First-principles data

Formula, Symmetry, Case, expt., Method, Remark, Volume [Å³ per atom]
trigonal WNbS3Se, P3m1, -, -, GFN1-xTB (tight binding), -, 17
Pb3ZrTi2O9, P4mm, -, -, DFT-PBE, doubtful: it relaxed to a cell whose proportions differ from the given one's by over 8%, 14
L10 FeNi, -, -, volume 11.49 Å³/atom (diffraction), DFT-PBE, -, 11
rhombohedral ScSbSe2Te, R3m, -, -, DFT (LDA), -, 26
monoclinic Ta4WZr2C7, Cm, -, -, DFT-PBE, -, 12
pyrite-type SnO2, -, (111)-plane biaxial strain: +2%, unstrained SnO2 (P42/mnm): volume 11.91 Å³/atom (diffraction), CHGNet 0.3.0 (machine-learned potential), -, 12
hexagonal VC, P-6m2, (0001)-plane biaxial strain: +2%, unstrained VC (Fm-3m): volume 9.14 Å³/atom (diffraction), MACE-MPA-0 (machine-learned potential), -, 10
D022 TiAl3, -, at 1.5 GPa, -, PET-OMAD-S (machine-learned potential), -, 15
orthorhombic InGaAlP3, Imm2, (001)-plane biaxial strain: +1%, -, DFT-PBEsol, -, 22
Sn4C3Ge, P3m1, -, -, vdW-DF-cx, -, 19
tetragonal AgCu2AuSn2, I4mm, -, -, DFT-PBE, -, 19
monoclinic HfPdTe4, P2/m, -, -, r2SCAN+rVV10, -, 28
monoclinic NbW2Mo, P2/m, (001)-plane biaxial strain: -1%, -, AM05, -, 16
orthorhombic GaCl2, Pnna, (001)-plane biaxial strain: -1.5%, unstrained GaCl2 (Pnna): volume 27.92 Å³/atom (diffraction), PET-OMat-S (machine-learned potential), -, 31
monoclinic InSbTe3, Cm, at 0.5 GPa, -, DFT-PBE, -, 40
tetragonal MoNbCo6, P4/mmm, -, -, PET-OMat-S (machine-learned potential), -, 12